Computed values

chalcopyrite Ga0.5Al0.5N ((001)-plane biaxial strain: -1.5%) was studied in HSE, where its volume per atom equals 10.7 Å³/atom.
Within HSEsol, VAu4 [C2/m] is found to have a DOS within ~0.4 eV of E_F of 0.218 states/eV per atom and a largest on-site spin moment of 2.506 μ_B. When VAu4 (I4/m) is measured, the ordered moment is 1 μB (for V, pulsed-field magnetization).
Within r²SCAN, Ba2SrPbTe4 [P2/m] is found to have a low-frequency dielectric constant of 21.4.
Within HSE, SnSb [R3m] (on the lattice of BiSb) is found to have a DOS within ~0.2 eV of E_F of 0.462 states/eV per atom and a Fermi-surface average of v_F of 9.992 10⁵ m/s.
monoclinic Na2LiS3 [#8] was studied in r²SCAN, where its E_form equals -1.00 eV per atom.
orthorhombic ordered In0.2Ga0.8As0.4Sb0.6 [#44] ((001)-plane biaxial strain: +1%) was studied in r²SCAN (remark: without LO-TO splitting), where its top zone-centre optical mode equals 246 cm⁻¹.
Within BLYP, tetragonal CuHg2GaS4 [#121] (remark: without LO-TO splitting) is found to have a top zone-centre optical mode of 285 cm⁻¹.
Within r²SCAN, TiSiO4 [F-43m] (-1.5% biaxial strain in the (001) plane) is found to have a density of 1.903 g/cm^3, a nearest-neighbor distance averaged over all atoms of 1.645 Å, a shortest Ti nearest-neighbour distance of 1.796 Å, a longest center-to-vertex distance in the Ti coordination polyhedron of 1.796 Å and an out-of-plane strain ε_⊥ for the (001) orientation of 2.226 %.
orthorhombic La5Ga [#65] was studied in r²SCAN (remark: doubtful: two programs disagree under PBEsol), where its unit-cell parameter b equals 16.27 Å.
tetragonal Al6P5As [#115] (with the lattice vectors of Ga6P5As) was studied in SCAN, where its computed direct band gap equals 1.809 eV.
trigonal RbFeO6Cl [#149] was studied in r²SCAN, where its largest on-site spin moment equals 1.685 μ_B.
Within r²SCAN, cubic CuZn3Te4 [#215] is found to have a computed bandgap energy of 0.00 eV.
Within HSE, gamma′-trinickel aluminide [#221] is found to have a DOS within ~0.4 eV of E_F of 0.234 states/eV per atom, a spin polarization near the Fermi level of 1.48 % and a largest on-site spin moment of 0.515 μ_B. Experimentally, it has an ordered moment of 0.075 μB (cubic Cu3Au type (L1_2), for Ni, magnetisation).
Within HSE, tetragonal BaAuZn2Ga [#107] is found to have a computed bandgap energy of 0.00 eV.
PtCd3 [Pmmm] was studied in HSE, where its DOS within ~0.2 eV of E_F equals 0.255 states/eV per atom and its Fermi-surface average of v_F equals 12.54 10⁵ m/s.
TiMoGeC3 [P3m1] was studied in LAK, where its DOS within ~0.4 eV of E_F equals 0.156 states/eV per atom.